First-principles data

[HSE06] orthorhombic N6 S1 Sb4 [Pnnm]: volume = 21.7 Å³ per atom
[HSE06] trigonal B1 Ga1 P2 [P3m1], +1.6% biaxial strain in the (11-20) plane: calculated band gap = 0.85 eV
[PBEsol] alpha-Ga4GeO8: volume = 10.9 Å³ per atom; vs experiment: volume 10.84 Å³/atom (diffraction)
[r2SCAN] cubic Ca1 S2 Sn1 [Fd-3m]: density = 3.805 g/cm³, mean distance to the nearest neighbour = 2.878 Å, lattice constant a = 11.59 Å
[r2SCAN] monoclinic Ni1 Pd1 Si4 Ta2 [Pm]: density = 9.088 g/cm³, mean distance to the nearest neighbour = 2.453 Å, lattice constant a = 5.946 Å, lattice constant b = 2.957 Å, lattice constant c = 6.645 Å, β of the conventional cell = 90.74 °
[optB88-vdW] tetragonal Al1 Ga1 O1 Sc6 [P42/mmc]: density of states within about 0.4 eV of the Fermi level = 1.010 states/eV per atom
[HISS] orthorhombic Co5 Pt6 Si1 [Cmmm]: density of states within about 0.4 eV of the Fermi level = 0.252 states/eV per atom, spin polarisation near the Fermi level = -21.42 %, largest spin moment on one atom = 2.477 μB
[r2SCAN+D3(BJ)] CH6BF4N3 [R3m]: lowest optical phonon at the zone centre (negative if imaginary) = 45.85 cm⁻¹
[optPBE-vdW] orthorhombic Br4 Mn1 Rb2 [Fmmm]: largest spin moment on one atom = 4.319 μB
[r2SCAN] rhombohedral Ba1 Ni1 O8 S2 [R-3]: density = 4.319 g/cm³, mean distance to the nearest neighbour = 1.640 Å, lattice constant a = 4.849 Å, lattice constant c = 21.98 Å, mean distance from the S site to its 4 nearest neighbours = 1.478 Å
[BEEF-vdW] Hf2TiSe6 [C2/m], -1% uniaxial strain along [010]: density of states within about 0.2 eV of the Fermi level = 0.114 states/eV per atom
[MACE-MPA-0 (machine-learned potential)] beta-quartz silicon(IV) oxide, +2.4% uniaxial strain along [0001]: energy relative to the unstrained cell = 2.723 meV/atom, uniaxial stress, positive in tension = 2.677 GPa
[non-SCC DFTB+LJ (tight binding)] C20H14N2 [P-1], at 2 GPa (remark: doubtful): electron effective mass = 7.43 electron masses
[r2SCAN] MgPb2SSe2 [Cmc21] (remark: doubtful: it includes the strain energy of another functional's geometry): formation energy = -0.91 eV per atom
[PBEsol] PbCdSSe [R-3m]: formation energy = -0.52 eV per atom
[r2SCAN] orthorhombic Ge4 La3 Rh4 [Immm], +3% biaxial strain in the (001) plane: density of states within about 0.4 eV of the Fermi level = 0.616 states/eV per atom, energy relative to the unstrained cell = 18.64 meV/atom, mean in-plane stress, positive in tension = 4.564 GPa